Computed values

According to r²SCAN+rVV10, Ba₂TaO₄ [#139] (P = 2 GPa) has a computed E_gap of 0.00 eV.

According to DD-RSH-CAM, MgHgS2 [R-3m] (at 6 GPa) has a computed E_gap of 2.36 eV.

At the r²SCAN level, SnGe₂S₆ [#15] (same cell size and shape as SnGe₂Se₆) shows a computed E_gap of 1.87 eV.

At the HSE06 level, Sn₂ClF₅ [#107] (same cell size and shape as Pb₂ClF₅) shows a computed E_gap of 4.26 eV.

At the PBEsol level, Ca2IrSi [Amm2] shows a computed E_gap of 0.00 eV.

According to MS-PBEl, RbKBaSrBr₆ [#146] (same cell size and shape as RbKBaSrI₆) has a computed E_gap of 4.77 eV.

According to HSE06, MgZnO₂ [#156] (uniaxial strain ∥ [0001]: +3%) has a computed E_gap of 3.43 eV. Measurements on MgZnO2 (alloy, P63mc) find a band gap of 4.5 eV (film).

At the DD-r²SCANH level, KHCl₂ [#166] shows a computed E_gap of 9.22 eV.

According to evGW0@r²SCAN, MgZnSeS [#9] has a computed E_gap of 4.08 eV.

At the GAM level, Cd₃HgTe₄ [#160] shows a computed E_gap of 0.28 eV. In experiments on Cd0.75Hg0.25Te (alloy, F-43m), the optical gap is 1.15 eV (film, electrodeposited as x = 0.72, annealed at 300 C with Hg loss, optical absorption).

At the r²SCAN level, K₂ScSbTe₃S [#6] (uniaxial strain ∥ [001]: -2.4%) shows a computed E_gap of 1.64 eV.

At the r²SCANh level, LaAgSeTe [R-3m] shows a computed E_gap of 2.35 eV.

According to LDA, rhombohedral aluminium carbide (strained +1.8% in shear between [0001] and [112̄0]) has a computed E_gap of 1.36 eV. In experiments on unstrained Al4C3 (R-3m), the band gap is 3.0 eV (approximate value).

At the MS-B86bl level, CoFe₄ [#12] shows a computed E_gap of 0.00 eV.

At the AM05 level, CsRbNaAlH₆ [#216] ((001) in-plane biaxial strain of +1%, no out-of-plane cell relaxation) shows a computed E_gap of 1.99 eV.

According to SCAN0, LiNbTe₂ [#194] has a computed E_gap of 1.62 eV.

According to rSCAN, Ga₄N₃Sb [#156] has a computed E_gap of 0.00 eV.

At the HISS level, Sr₃VBiO₈ [#160] shows a computed E_gap of 4.53 eV.

At the HSE06 level, In₃Ga₃P₅As [#156] shows a computed E_gap of 1.09 eV.

At the PBEsol level, Fe4Cu5 [I4/mmm] shows a computed E_gap of 0.00 eV.

At the HSE06 level, InGa4As5 [R3m] shows a computed E_gap of 0.82 eV. In the lab, Ga0.8In0.2As (alloy, F-43m) shows a band gap of 1.13 eV (film, 300 K, direct; epitaxial single crystal on (100) GaAs, n = 1e17-1e18 cm-3, electroreflectance).

According to DD-r²SCANH, LaYIn2O6 [Pmn21] has a computed E_gap of 5.23 eV.

According to LAK, potassium tantalum oxide (KTaO₃) [#221] (biaxially strained by +0.75% in the (110) plane) has a computed E_gap of 2.77 eV. In the lab, unstrained KTaO3 (perovskite, Pm-3m) shows a band gap of 3.5 eV.

At the HSE12 level, B20 iron monosilicide (biaxially strained by +1% in the (001) plane) (remark: doubtful: the k-points may have missed a band edge, or a crossing of bands) shows a computed E_gap of 1.97 eV. In experiments on unstrained FeSi (B20 (ε), P213), the band gap is 0.05 eV.